First-principles data

crystal	space group	case	functional	remark	result	observed
Sc4YbO6	Cmcm	-	GGA-PBEsol	-	total magnetic moment per atom 0.00 μB per atom	-
Pd3NiSi4	C2/m	(100) surface plane, no spin	r2SCAN meta-GGA	-	surface energy per unit area 1.09 J/m2	-
Y2LaS4	Cmcm	(001) surface plane	r2SCAN meta-GGA	on the LaS side of (001), nearest to La	E_a(H2* dissociation, r2SCAN) 0.70 eV; activation barrier E_a for dissociative adsorption of H2(g) calculated with the r2SCAN functional 0.55 eV; H2 dissociated-state energy with the fragments next to each other (r2SCAN meta-GGA) -1.04 eV; r2SCAN transition-state energy for H2 dissociation 0.55 eV	-
Li2TeO4	P4122	-	r2SCAN+rVV10	-	atomic volume 10.7 Å³/atom	volume = 10.82 Å³/atom (diffraction)
GaMgAgTe3	Cm	(100) surface plane	r2SCAN+rVV10	may be polar	surface energy per unit area 0.47 J/m2	-
Hg3AgY4	Im-3m	-	r2SCAN meta-GGA	-	total magnetic moment per atom 0.00 μB per atom	-
TaScN	P4/nmm	-	r2SCAN meta-GGA	-	atomic volume 13.8 Å³/atom	-
Al3Fe6Mn	P2_1/m	-	r2SCAN meta-GGA	-	theoretical density 6.24 g/cm^3; E_compound − E_competing phases 69 meV atom⁻¹; energy of cohesion 4.35 eV/atom; total density of states (TDOS) at E_F 0.49 per eV per atom	-
Hf5Sc2RbN8	R-3m	-	DFT-LDA	-	bulk modulus B 209 GPa	-
HgSb2F12	R-3	-	r2SCAN+rVV10	-	theoretical electronic band gap 3.68 eV	-
anti-ThCr2Si2-type BiGd2O2	-	-	r2SCAN+rVV10	-	shear modulus G 38 GPa; elastic modulus 98 GPa	-
KSrCaNF2	R3m	(01-18) surface	r2SCAN meta-GGA	-	surface energy per unit area 0.54 J/m2	-